DFT results

1. MgCd2SeSTe [Cm]: vdW-DF2 average volume per atom 31.5 A^3/atom
2. RbHCl2 [I4/mcm, no. 140]: DFT-LDA elastic constant C44 9.29 GPa, highest zone-center phonon frequency of the computed cell 1179 cm^-1, Poisson's ratio (Hill) 0.297, vL (polycrystal) 3.477 km s⁻¹, polycrystalline shear wave velocity 1.869 km s⁻¹, Debye temperature (elastic) 216.2 K
3. wurtzite indium arsenide, -1.5% biaxial strain parallel to (0001): GGA-PBEsol average volume per atom 27.6 A^3/atom [measured: unstrained InAs (F-43m): volume = 27.79 Å³/atom (diffraction)]
4. MoP [P-6m2], +3% biaxial strain in the (11-20) plane, other dimensions held: HSE03 computed E_gap 0.00 eV [measured: unstrained MoP (P-6m2): band gap = 0 eV (a metal, no gap)]
5. V3Cr2W7 [Immm, no. 71]: GGA-PBEsol vL (polycrystal) 5.487 km s⁻¹, polycrystalline shear wave velocity 2.875 km s⁻¹, Debye temperature (elastic) 395.2 K
6. wolframite InTaO4 [P2/c], +1% uniaxial strain along [010]: GGA-PBEsol total (electronic + ionic) dielectric constant 18.2
7. CdY3N [Pmmm, no. 47]: DFT-LDA (remark: without LO-TO splitting) highest Γ-point phonon frequency 438 cm^-1
8. LiBeSb [F-43m, no. 216]: r²SCAN formation energy -0.25 eV per atom
9. Gd2Ru3Pt [R-3m, no. 166]: r²SCAN (remark: doubtful) formation energy -0.52 eV per atom
10. Ag4Cu4BiSb3 [P-43m, no. 215]: PBEsol+D3(BJ) (remark: doubtful: it includes the strain energy of another functional's geometry) formation energy 0.11 eV per atom
11. Mg2ZnGa5 [Cmmm]: PET-MAD-S 1.6 (machine-learned potential) lowest zone-centre optic mode frequency (negative when imaginary) 22.81 cm^-1
12. Sr2ZrAlO6 [Fm-3m, no. 225]: DFT-LDA density of states within about 0.2 eV of the Fermi energy 0.442 states/eV per atom
13. MoNi5 [P-62m, no. 189]: RPA@r2SCAN formation energy -0.02 eV per atom
14. CaPtCuGe2 [I-4m2, no. 119]: MS-PBEl formation energy -0.60 eV per atom
15. B3As2Sb [P3m1, no. 156], -2.25% biaxial strain parallel to (10-10): PET-OMat-S (machine-learned potential) strain energy per atom 14.33 meV/atom, average in-plane stress (tensile positive) -6.841 GPa
16. Bi4Se3O4 [Amm2], -1.2% biaxial strain in the (010) plane: SevenNet-0 (machine-learned potential) (remark: without LO-TO splitting) highest Γ-point phonon frequency 374 cm^-1
17. W2Nb2Ge3Si5 [P4mm, no. 99]: r²SCAN average volume per atom 14.6 A^3/atom
18. PbHfO3 (lead hafnate) [R3m, no. 160]: DFT-LDA average volume per atom 13.7 A^3/atom [measured: PbHfO3 (Pbam): volume = 14.10 Å³/atom (100 K, diffraction)]
19. NaBaAgSnTe4 [I-4, no. 82]: PET-OMAD-S (machine-learned potential) (remark: doubtful: the cell is unstable against strain in DFT) bulk elastic modulus 25 GPa
20. Ti2CSi MAX phase, +1% biaxial strain parallel to (0001): DFT-LDA density of states within about 0.2 eV of the Fermi energy 0.395 states/eV per atom
21. Cs3KLi2P2 [Pm, no. 6]: r²SCAN shortest Cs–neighbor distance in the first coordination shell 3.576 Å, largest Cs–ligand distance in the first coordination shell 4.641 Å
22. Bi2SnO5 [Cmc21, no. 36]: GGA-PBEsol average volume per atom 15.5 A^3/atom
23. RhCdAuZn3 [I4/mmm, no. 139]: vdW-DF-C09 (remark: doubtful: it includes the strain energy of another functional's geometry) formation energy -0.21 eV per atom
24. WMoIrRh [Pmmm, no. 47]: PET-OMat-S (machine-learned potential) formation energy -0.25 eV per atom
25. NbVN2 [P-6]: GGA-PBEsol elastic constant C33 847.3 GPa, elastic constant C44 243.8 GPa, Poisson's ratio (Hill) 0.218, vL (polycrystal) 9.358 km s⁻¹, polycrystalline shear wave velocity 5.616 km s⁻¹, Debye temperature (elastic) 871.9 K
26. Pt8Pd2ZnHg [I4/mmm, no. 139], in the Pt8Ni2ZnHg lattice: vdW-DF2 density of states within about 0.4 eV of the Fermi energy 1.244 states/eV per atom
27. Zr2TaNbO8F2 [P2], +2.25% biaxial strain in the (001) plane, other dimensions held: HSE computed smallest valence-to-conduction band gap at the same k-point 4.896 eV, strain energy per atom 15.34 meV/atom, average in-plane stress (tensile positive) 7.748 GPa
28. ScAlO3 (scandium aluminate) [P21/m, no. 11], -1.5% biaxial strain parallel to (100): MACE-MPA-0 (machine-learned potential) strain energy per atom 4.223 meV/atom, average in-plane stress (tensile positive) -3.726 GPa
29. Al6P2As3Sb [P-4m2, no. 115]: r2SCAN+D3(BJ)-ATM+SOC reciprocal of the direction-averaged inverse hole effective mass 0.338 m_e
30. BaAu2 [P6/mmm, no. 191]: MS-B86bl (remark: doubtful) average Fermi velocity 6.432 10⁵ m/s
31. Cu2ZnSnS2Se2 [Fmm2, no. 42]: rev-vdW-DF2 (remark: doubtful: it includes the strain energy of another functional's geometry) formation energy -0.46 eV per atom
32. PdAg2F6 [P-31m, no. 162]: r²SCAN computed E_gap 1.25 eV